Simulation summary

At the r²SCANh level, tetragonal Sn₇Zn₁₆TiSi₈P₃₂ in P-4, No. 81 shows a volume of 21 Å³ per atom. According to r2SCAN meta-GGA, a neutral vacant Mg site in tetragonal RhNiMg₂As₂ in P-4m2, No. 115 (Mg-rich) has a defect formation energy of -1.6 eV. According to r2SCAN meta-GGA, tetragonal Ga₁₆Co₇Ti in I4/mmm, No. 139 has a bulk modulus of 111 GPa. At the r²SCAN, against HSE06's band edges level, Na on Ca's site in Ca10V6O25 in P-6 shows a defect's deepest level, from the nearer band edge of 1.52 eV and a dopant acceptor level above the valence-band top of 1.52 eV. According to r²SCAN+U, monoclinic VP₂O₇ in C2/c, No. 15 has a volume of 12 Å³ per atom. When it is measured, the volume is 12.21 Å³/atom (diffraction). At the r²SCAN+rVV10 level, monoclinic Bi₇YS₁₂ in P2₁/m, No. 11 shows a net moment of 0.0 μB per atom. According to r2SCAN meta-GGA, TaCoZn2 in F-43m has a volume of 14 Å³ per atom. At the r²SCAN+rVV10 level, tetragonal Rh₂CsSb₂ in I4/mmm, No. 139 shows an energy of formation of -0.6 eV per atom.